Computed values

Crystal & Space group & System & Theory & Remark & Result & experiment \\
\hline
yttrium scandium indium nitride YScInN$_{3}$ & Imm2 & - & SevenNet-l3i5 (machine-learned potential) & - & VRH shear modulus G 87.88 GPa; E$_{Hill}$ 223.8 GPa; VRH Poisson's ratio 0.273; polycrystalline longitudinal sound velocity 6.792 km/s; S-wave velocity of the polycrystalline material 3.796 km/s; Debye temperature (elastic) 532.4 K & - \\
ordered Ge$_{0.875}$Si$_{0.125}$ & R3m & neutral Ge monovacancy (V$_{\mathrm{Ge}}$) (site 4 of 7), 32-atom cell, Ge-rich & LAK & doubtful & ΔE$_{f}$ 2.69 eV & - \\
(110)-oriented fluorite-type NiSi$_{2}$ surface & - & 15.2 Å film & GGA-PBE & - & density of states within about 0.2 eV of the Fermi energy 0.282 states/eV per atom & - \\
KLaZrSnO$_{6}$ & I4/mmm & - & r2SCAN+D3(BJ)-ATM & - & mean atomic volume 13.6 Å3/atom & - \\
(11$\bar{2}$0)-oriented ordered MgS$_{0.5}$Se$_{0.5}$ surface & R3m & 10.1 Å film & DFT-LDA & - & surface energy σ 0.63 J/m² & - \\
β-GaSe & P6$_{3}$/mmc & Bi dopant on a Se site (Bi$_{\mathrm{Se}}$), under -0.8% of biaxial strain in the (0001) plane, 6.25% Bi & optB88-vdW & doubtful: the moment doesn't fit the electron count, so bands are partly filled on this k-mesh & M$_{tot}$ per cell 0.555 μ_B; maximum spin magnetic moment on a single atom 0.245 μ_B & - \\
barium bismuth chloride BaBi$_{2}$Cl$_{8}$ & C2/m & - & PET-OMat-S (machine-learned potential) & - & ΔE$_{f}$ -1.55 eV/atom & - \\
BeNi & Pm-3m & - & SevenNet-l3i5 (machine-learned potential) & - & mean atomic volume 8.8 Å3/atom & - \\
scandium aluminum indium nitride Sc$_{4}$AlInN$_{6}$ & Cmmm & - & GGA-PBE & - & ΔE$_{f}$ -1.31 eV/atom & - \\
(010)-oriented intermetallic In$_{2}$Sn surface & C2/m & 8.4 Å film & GGA-PBEsol & - & surface energy σ 0.52 J/m² & - \\
orthorhombic PtSi & Pnma & (100) surface, 8.4 Å film & GGA-PBEsol & - & surface energy σ 1.77 J/m² & - \\
(100)-oriented intermetallic Hf$_{4}$AuZn surface & C2/m & 17.0 Å film & GGA-PBEsol & - & nearest-neighbor distance averaged over all atoms 2.874 Å; film thickness measured between the outermost atomic centers 14.86 Å; smallest interatomic separation 2.817 Å & - \\
(110)-oriented bcc Fe surface & - & 4.0 Å film & GGA-PBE & - & magnetization M 2.66 Bohr magnetons per atom & - \\
Ti2SiGe & C2/m & neutral Ti-on-Ge antisite, 32-atom cell & r2SCAN meta-GGA & - & density of states within about 0.4 eV of the Fermi energy 0.625 states/eV per atom & - \\
ordered Hf$_{0.5}$Ti$_{0.5}$O$_{2}$ & P2$_{1}$/m & - & SevenNet-l3i5 (machine-learned potential) & doubtful: it relaxed to a cell whose proportions differ from the given one's by over 8% & mean atomic volume 11.0 Å3/atom & - \\
ordered W$_{0.5}$Mo$_{0.5}$Se$_{2}$ & C2/m & freestanding sheet, 2 layers & rev-vdW-DF2 & - & EA 3.94 eV & - \\
Cd2ZnHgTe4 & Cm & - & GGA-PBEsol & - & effective mass of electrons 0.03 m_0 & - \\
(110)-oriented chalcopyrite ZnGeP$_{2}$ surface & I$\bar{4}$2d & 5.8 Å film & GGA-PBE & - & theoretical E$_{gap}$ 0.33 eV & bulk ZnGeP2 (I-42d): band gap = 2.0 eV (single crystal, absorption edge and electroreflectance) \\
osbornite (TiN) & - & (110) facet, 7.4 Å film & GGA-PBE & - & density of states within about 0.2 eV of the Fermi energy 0.508 states/eV per atom & - \\
SrFe2HfO6 & R3 & neutral Sr vacancy, 40-atom cell, from the pure elements & BLYP & doubtful: it includes the strain energy of another functional's geometry & ΔE$_{f}$ 6.59 eV & - \\
ordered WSe$_{1.25}$Te$_{0.75}$ & Pm & neutral Se monovacancy (V$_{\mathrm{Se}}$) (site 4 of 5), 24-atom cell & rVV10 & - & average outward movement of the atoms coordinating the defect site -0.107 Å; maximum host-atom displacement Δr$_{max}$ 0.185 Å & - \\
intermetallic Fe$_{2}$Ni$_{2}$AuCu & Pm & neutral Cu on the Ni site (Cu$_{\mathrm{Ni}}$) (next to 2 Au, 1 Cu, 3 Fe and 6 Ni), 36-atom cell, from the pure elements & PET-OMat-S (machine-learned potential) & - & ΔE$_{f}$ 0.19 eV & - \\
ordered Hf$_{0.5}$Zr$_{0.5}$S$_{2}$ & P$\bar{3}$m1 & As dopant on a S site (As$_{\mathrm{S}}$) (next to 3 Hf), under +1.5% of biaxial strain in the (0001) plane, 1 in 16 & PBE+D3(BJ) & - & substitution energy 2.86 eV & - \\
barium tantalum tin oxide Ba$_{2}$TaSnO$_{6}$ & P4/mmm & Bi dopant on a Ta site (Bi$_{\mathrm{Ta}}$), 1 in 4 & GGA-PBE & - & density of states within about 0.4 eV of the Fermi energy 0.055 states/eV per atom & - \\
(110)-oriented Ca$_{3}$BN$_{3}$ surface & P4/mmm & 5.0 Å film & GGA-PBEsol & - & VBM depth below vacuum 2.91 eV & - \\
sodium aluminum germanide NaAlGe & P4/nmm & - & GGA-PBEsol & - & density of states within about 0.4 eV of the Fermi energy 0.166 states/eV per atom & - \\
tantalum tungsten nitride TaWN$_{2}$ & P3m1 & (11$\bar{2}$0) facet, 7.6 Å film & GGA-PBE & - & work function φ 3.72 eV & - \\
Sn3Ge2SiN8 & Pm & - & GGA-PBEsol & - & bulk modulus K 137 GPa & - \\
palladium telluride PdTe & P4$_{2}$/m & neutral Pd self-interstitial (Pd$_{\mathrm{i}}$), 32-atom cell, Te-rich & PET-MAD-S 1.6 (machine-learned potential) & - & ΔE$_{f}$ 1.26 eV & - \\
ordered Si$_{0.5}$Ge$_{0.5}$ & Imm2 & neutral H in an interstitial position (H$_{\mathrm{i}}$), 32-atom cell, Ge-rich & RPBE & doubtful: it includes the strain energy of another functional's geometry & ΔE$_{f}$ 1.17 eV & - \\
iron lead tantalum oxide FePb$_{2}$TaO$_{6}$ & Fm$\bar{3}$m & Mg dopant on a Fe site (Mg$_{\mathrm{Fe}}$), 1 in 4 & WC & doubtful: the moment doesn't fit the electron count, so bands are partly filled on this k-mesh & M$_{tot}$ per cell 9.763 μ_B; maximum spin magnetic moment on a single atom 2.745 μ_B & - \\
FeCu4Al5 & C2/m & - & PET-OMat-S (machine-learned potential) & - & min. optical phonon freq. at Γ (imag. as negative) 90.62 1/cm & - \\